vdW-DF3-opt2 gives rock salt silver iodide a volume of 28.0 Å³/atom. Measurements on AgI (P6mm) find a volume of 34.45 Å³/atom (diffraction). PBEsol predicts that C3 Ge1 Sn1 V3 (Amm2, no. 38) has a lowest optical phonon at the zone centre (negative if imaginary) of 67.19 cm⁻¹. rev-vdW-DF2 predicts that Cs2O (P-3m1) (remark: without LO-TO splitting) has a highest zone-center phonon of 286 cm-1. PBEsol gives Zn5Se3STe (Cm) (+1% biaxial strain in the (001) plane) (remark: doubtful) a static dielectric constant of 10.7. PBEsol predicts that Bi1 Sb1 Sr2 Zn1 (Cmc2₁, no. 36) has a volume of 31.7 Å³/atom. PET-MAD-S 1.6+D3(BJ) (machine-learned potential) predicts that I1 Ir1 Te1 (P3m1, no. 156) has a lowest optical phonon at the zone centre (negative if imaginary) of 109.8 cm⁻¹, a mean lattice thermal conductivity at 300 K of 12.61 W/(m K), a lattice thermal conductivity across the c axis at 300 K of 18.38 W/(m K), a lattice thermal conductivity along the c axis at 300 K of 1.066 W/(m K) and a mean lattice thermal conductivity at 300 K with a single isotope of each element of 12.72 W/(m K). rVV10 gives O5 Pt2 S1 Si2 (Cm, no. 8) a formation energy of -1.34 eV/atom. PBEsol predicts that Br5 Cs3 Rb1 Tl1 (P1, no. 1) has a bulk modulus of 13 GPa. HSE06 gives Ba1 Sn2 Te4 Tl2 (C2/m, no. 12) (under uniaxial strain of +1.5% in the [010] direction) a calculated band gap of 0.81 eV. r²SCAN+D3(BJ) predicts that ordered W₀.₅Mo₀.₅S₂ (P-6m2, no. 187) (+1.5% equibiaxial strain in (0001)) has a strain normal to the (0001) plane of -0.529 %. HSE06+D3 gives As2 Bi4 Se3 (P-3m1, no. 164) a volume of 27.9 Å³/atom. PBEsol gives B4 La3 S12 Y1 (Pm, no. 6) an electron effective mass of 1.63 m_e. r²SCAN+D3(BJ) gives bromine monochloride (Cmcm, no. 63) (+1% equibiaxial strain in (100)) (remark: doubtful: it relaxed to a cell whose proportions differ from the given one's by over 8%) a volume of 29.3 Å³/atom. SG4 predicts that BaSnF4 (Amm2) has a formation energy of -2.99 eV/atom. r2SCAN predicts that Al1 Be1 In1 Se4 (I-4, no. 82) has a density of 4.563 g/cm³, a mean distance to the nearest neighbour of 2.326 Å, a lattice constant a of 5.629 Å, a lattice constant c of 10.72 Å and a mean distance from the In site to its 4 nearest neighbours of 2.601 Å. PET-OMat-S (machine-learned potential) predicts that MnAlH6 (R-3) has a shear modulus (Hill average) of 29.86 GPa, a Young's modulus (Hill average) of 59.82 GPa, an elastic constant C11 of 55.66 GPa, an elastic constant C12 of -2.89 GPa, an elastic constant C13 of 5.35 GPa and an elastic constant C33 of 53.28 GPa. r2SCAN gives Ga1 N1 Sr1 (P4/nmm, no. 129) a density of states within about 0.2 eV of the Fermi level of 0.164 states/eV per atom. PET-OMAD-S (machine-learned potential) predicts that TiAu4 (I4/m) (+2.4% biaxial strain in the (110) plane, other dimensions held) (remark: without LO-TO splitting) has a highest zone-center phonon of 177 cm-1. PET-MAD-S 1.6 (machine-learned potential) gives Cd1 Mg1 Pb1 Sn1 Te4 (P2/m, no. 10) (remark: without LO-TO splitting) a highest zone-center phonon of 173 cm-1. rVV10 predicts that H4 S1 Se3 Sr2 (Cm, no. 8) (remark: doubtful) has an electron effective mass of 0.31 m_e. PBEsol predicts that WO3 (Pbcn) has a lowest optical phonon at the zone centre (negative if imaginary) of 26.55 cm⁻¹. HSEsol gives Mg1 Ni4 Y1 (F-43m, no. 216) (remark: without LO-TO splitting) a highest zone-center phonon of 317 cm-1. LDA predicts that Heusler MnCo₂Sn has a density of states within about 0.2 eV of the Fermi level of 0.343 states/eV per atom, a mean Fermi velocity of 5.038 10⁵ m/s, a spin polarisation near the Fermi level of 67.96 % and a largest spin moment on one atom of 2.994 μB. When MnCo2Sn (Fm-3m) is measured, the ordered moment is 3.6 μB (L2_1, for Mn). optB86b-vdW gives cobalt monosilicide (Pnma, no. 62) ([010] axis strained by +1%, remaining dimensions unchanged) a density of states within about 0.2 eV of the Fermi level of 0.601 states/eV per atom. PBEsol gives Cr2 Ir1 (Cmcm, no. 63) ([100], [010] shear strain component = +2.25%) a density of states within about 0.2 eV of the Fermi level of 1.188 states/eV per atom, an energy relative to the unstrained cell of 2.967 meV/atom and a shear stress of 3.468 GPa. SevenNet-l3i5 (machine-learned potential) gives AgHg2AlSe4 (I-42m) an elastic constant C44 of 18.66 GPa, a Poisson's ratio (Hill average) of 0.363, a longitudinal speed of sound in a polycrystal of 3.178 km/s, a transverse speed of sound in a polycrystal of 1.472 km/s and an elastic Debye temperature of 162.5 K. MACE-MPA-0 (machine-learned potential) gives BaMgAu2Zn (I-4m2) a formation energy of -0.57 eV/atom. HLE17 gives ordered AlAs₀.₂₅Sb₀.₇₅ (P-4m2, no. 115) (under uniaxial strain of +2% in the [100] direction) a calculated band gap of 1.34 eV. SevenNet-l3i5 (machine-learned potential) predicts that Co3 Cu1 Nb1 Ta1 (R3m, no. 160) has a shear modulus (Hill average) of 61.62 GPa, a Young's modulus (Hill average) of 168.8 GPa, an elastic constant C11 of 320.8 GPa, an elastic constant C12 of 161.7 GPa, an elastic constant C13 of 165.3 GPa and an elastic constant C33 of 312.6 GPa. PET-OMAD-S (machine-learned potential) predicts that Pd7Tl (I4/mmm) has a volume of 15.3 Å³/atom. rVV10 gives Ba2 Co1 Li2 O2 Se2 (I4/mmm, no. 139) a magnetic moment of 0.25 μB/atom. rev-vdW-DF2 gives Ge1 Ru4 Zr3 (Im-3m, no. 229) a formation energy of -0.60 eV/atom.